At the SOGGA11 level, rhombohedral MgLa₂CoO₆ [R3̄] shows an average volume per atom of 11 Å³/atom.
At the DFT-PBEsol level, tetragonal HgCdSeTe [P4̄m2] (Pmm2 atomic arrangement with 33% mixed pairs) shows an average volume per atom of 31 Å³/atom.
At the rev-vdW-DF2 level, orthorhombic HfTi₃C₄ [Pmmm] shows a density of states within about 0.2 eV of the Fermi energy of 0.279 states/eV per atom.
According to vdW-DF3-opt2, orthorhombic C₄H₆I₂N₂Zn [Cmcm] has an average volume per atom of 17 Å³/atom. Experiment gives it a volume of 17.37 Å³/atom (220 K, diffraction).
According to revTPSS, hexagonal YRu₃AlSn [P6̄m2] (remark: doubtful) has a density of states within about 0.2 eV of the Fermi energy of 1.217 states/eV per atom.
According to SevenNet-0 (machine-learned potential), orthorhombic Cu₂TiSe₂Te [Imm2] ((001)-plane biaxial strain: +3%) has an average volume per atom of 25 Å³/atom.
According to DFT (LDA), monoclinic AlGaTe₂ [Cm] (remark: doubtful) has an average electron effective mass of 0.27 m0.
According to DFT (LDA), orthorhombic Li₇Cu [Cmmm] (shear strain of +1.5% between the [010] and [100] directions) has a calculated energy gap of 0.0 eV.
According to TPSS, tetragonal Ni₂MnGa [I4/mmm] has a density of states within about 0.2 eV of the Fermi energy of 0.420 states/eV per atom, an average electron speed at the Fermi level of 4.972 10⁵ m/s, a spin polarization P close to the Fermi level of 8.81 % and a maximum local spin moment of 3.267 Bohr magnetons. In the lab, Ni2MnGa (phase not stated) shows an ordered moment of 2.8 μB (for Mn, 100 K, polarised neutron diffraction).
At the DFT-PBEsol level, monoclinic Mn₂Fe₂PtNi₃ [C2/m] shows a density of states within about 0.4 eV of the Fermi energy of 0.996 states/eV per atom and a maximum local spin moment of 3.008 Bohr magnetons.
According to DFT (r2SCAN), monoclinic Mo₄Pd₅Pt₃ [C2] has a ΔH_f of -0.2 eV atom⁻¹.
According to hybrid DFT (HSE06), cubic SrMnSn₃ [Pm3̄m] (remark: not the ground state) has a ΔH_f of 0.0 eV atom⁻¹.
According to HSE06+D3, monoclinic C₇H₈N₄Te [P2₁] ((010)-plane biaxial strain: -3%) has a unit cell dimension a of 4.401 Å, a length of lattice vector b of 5.921 Å, a unit cell dimension c of 16.94 Å, a volumetric mass density of 2.076 g/cc, an average nearest-neighbour interatomic distance of 1.206 Å and a minimum distance from C to its nearest neighbors of 1.080 Å.
At the DFT (LDA) level, triclinic Ag₂CdZn₃Ga₂S₈ [P1] (under 2 GPa) shows a calculated minimum vertical band gap of 1.541 eV.
At the MACE-MPA-0 (machine-learned potential) level, trigonal CaTlO₆I [P312] shows an elastic modulus C44 of 24.96 GPa, a Hill-averaged Poisson ratio of 0.321, a longitudinal sound velocity v_l (polycrystalline) of 4.391 km/s, a speed of sound (shear waves, polycrystal) of 2.254 km/s and a Debye characteristic temperature from elastic data of 307.1 K.
At the DFT (r2SCAN) level, Pb2SnZnTe4 [P4/mmm] shows an average volume per atom of 32 Å³/atom.